Calculated properties

| compound | space group | system | experimental value | method | remark | result |
|---|---|---|---|---|---|---|
| ordered W$_{0.25}$Mo$_{0.75}$Te$_{2}$ | #44 | +1% uniaxial strain parallel to [001] | - | rev-vdW-DF2 | - | longest Mo bond length in the first coordination shell 2.742 angstrom; average transverse strain -0.221 % |
| Bi$_{2}$SnTe$_{4}$ | - | sheet, constrained to the GeBi$_{2}$Te$_{4}$ lattice | - | LDA | - | CBM depth below vacuum 4.18 eV |
| AgYOS | #119 | - | - | PBEsol | - | volume 17.6 Å³/atom |
| SiO$_{2}$ (silicon(IV) oxide) | #180 | under +1.5% shear between [1$\bar{1}$00] and [11$\bar{2}$0] | - | PBEsol | doubtful | hole effective mass (harmonic mean over directions) 2.992 m0 |
| ZnCd$_{5}$S$_{5}$Se | #157 | - | - | Stillinger-Weber (force field) | - | volume 24.4 Å³/atom |
| CsCl-type ruthenium monosilicide | - | -3% uniaxial strain parallel to [001] | - | PET-MAD-S 1.6 (machine-learned potential) | - | minimum optical phonon frequency ω$_{min}$ at the Γ point (imaginary modes negative) 260.3 cm⁻¹ |
| OsC2 | Pmmn | - | - | SCAN | - | electronic DOS in a window of about ±0.4 eV centered on the Fermi energy 0.258 states/eV per atom |
| K5MnF9 | Pmc21 | - | - | PBE+U | - | unit-cell edge length a 7.649 angstrom; b-axis length 11.04 angstrom; length of lattice vector c 6.483 angstrom |
| ordered ScGa$_{0.5}$Al$_{0.5}$ | #65 | - | - | PBE | - | electronic DOS in a window of about ±0.2 eV centered on the Fermi energy 0.561 states/eV per atom; mean carrier speed at the Fermi energy 3.138 10⁵ m/s |
| InAlP2 | P-4m2 | - | In0.5Al0.5P (zincblende random alloy, F-43m): smallest direct gap 2.6 eV (film, low-temperature optical absorption) | PBEsol | - | calculated bandgap 1.50 eV |
| K$_{2}$SiO$_{3}$ (potassium metasilicate) | #36 | - | K2SiO3 (phase not stated): formation enthalpy -1545.1 kJ/mol (298 K) | PBE | doubtful: it includes the strain energy of another functional's geometry | formation energy per atom -2.31 eV/atom |
| MgMnSSe | Pmm2 | - | - | TPSS | not the ground state | total magnetic moment per atom 1.25 μB/atom |
| RhTi | #123 | - | - | revTPSS | - | electronic DOS in a window of about ±0.2 eV centered on the Fermi energy 1.189 states/eV per atom; mean carrier speed at the Fermi energy 3.652 10⁵ m/s |
| In$_{2}$Cu | #225 | - | - | PBEsol | - | volume 20.5 Å³/atom |
| ordered In$_{0.5}$Ga$_{0.25}$Al$_{0.25}$N | #156 | - | - | PBEsol | - | unit-cell edge length a 3.330 angstrom; length of lattice vector c 10.95 angstrom; D$_{calc}$ 6.036 g/cm^3; mean distance to the closest neighbouring atom 1.973 angstrom |
| LiAlNb2O6 | Pmm2 | at 8 GPa | - | AM05 | - | electronic DOS in a window of about ±0.2 eV centered on the Fermi energy 0.372 states/eV per atom |
| TiSi$_{2}$C$_{3}$ | #156 | biaxial ε$_{∥}$ = -4.5%, (0001) plane | - | PBEsol | - | hole effective mass (harmonic mean over directions) 0.826 m0; energy relative to the unstrained structure 70.33 meV/atom; average in-plane stress (σ$_{xx}$ + σ$_{yy}$)/2 (tensile > 0) -24.22 GPa |
| ordered CdSe$_{0.2}$Te$_{0.8}$ | #82 | +4.5% uniaxial strain parallel to [110] | - | bond-order (force field) | - | energy relative to the unstrained structure 8.508 meV/atom; applied uniaxial stress (σ > 0 for tension) 1.873 GPa |
| Nb$_{3}$S$_{5}$Se | - | sheet | - | PBEsol | doubtful | electron work function 5.96 eV |
| B$_{3}$P$_{2}$Sb | #156 | - | - | LDA+SOC | - | calculated bandgap 0.17 eV |
| KCuTiN2 | P-4m2 | -0.5% biaxial strain in the (001) plane | - | PBEsol | - | unit-cell edge length a 3.542 angstrom; length of lattice vector c 6.154 angstrom; D$_{calc}$ 3.840 g/cm^3; mean distance to the closest neighbouring atom 2.161 angstrom; minimum first-shell distance around Cu 2.010 angstrom; longest Cu bond length in the first coordination shell 2.010 angstrom |
| Fe2PtNi | Cmmm | - | - | MACE-MPA-0 (machine-learned potential) | without LO-TO splitting | ω$_{max}$(Γ) 256 cm⁻¹ |
| Al$_{2}$GaPAs$_{2}$ | #156 | biaxial ε$_{∥}$ = +2.25%, (0001) plane | - | GFN1-xTB (tight binding) | - | energy relative to the unstrained structure 9.077 meV/atom; average in-plane stress (σ$_{xx}$ + σ$_{yy}$)/2 (tensile > 0) 2.758 GPa |
| NaScF$_{4}$ (sodium tetrafluoroscandate) | #166 | - | - | rev-vdW-DF2 | doubtful: it includes the strain energy of another functional's geometry | formation energy per atom -3.61 eV/atom |
| ordered Sn$_{0.25}$Ge$_{0.5}$Si$_{0.25}$O$_{2}$ | #44 | - | - | PBEsol | - | longest Si bond length in the first coordination shell 1.848 angstrom |
| Ti$_{5}$S$_{8}$ | #12 | - | - | PBEsol | - | electronic DOS in a window of about ±0.4 eV centered on the Fermi energy 0.525 states/eV per atom |
| FeRuBi$_{2}$O$_{6}$ | #8 | - | - | MACE-MPA-0 (machine-learned potential) | - | volume 13.6 Å³/atom |
| Ag$_{2}$LiH$_{6}$ | #150 | biaxial ε$_{∥}$ = +1.5%, (10$\bar{1}$0) plane | - | PBEsol | - | electronic DOS in a window of about ±0.2 eV centered on the Fermi energy 0.113 states/eV per atom; energy relative to the unstrained structure 0.823 meV/atom; average in-plane stress (σ$_{xx}$ + σ$_{yy}$)/2 (tensile > 0) 1.277 GPa |
| tetragonal lead titanium oxide | - | biaxial ε$_{∥}$ = +1%, (001) plane | - | revTPSS | doubtful: the result may have an error that comes from the set-up or the analysis | average electron effective mass 0.78 m0 |
| Cu$_{2}$O (dicopper oxide) | #224 | +3% uniaxial strain parallel to [111] | unstrained Cu2O (cuprite, Pn-3m): band gap 2.1 eV | GW (G0W0 from LDA) | - | calculated bandgap 1.32 eV |
| AlB2-type zirconium boride | - | - | bulk modulus 215 GPa (AlB2 type) | PBEsol | - | bulk elastic modulus 251 GPa |
| Ni$_{3}$PtSiGe$_{3}$ | #6 | - | - | PW91 | - | electronic DOS in a window of about ±0.2 eV centered on the Fermi energy 0.351 states/eV per atom |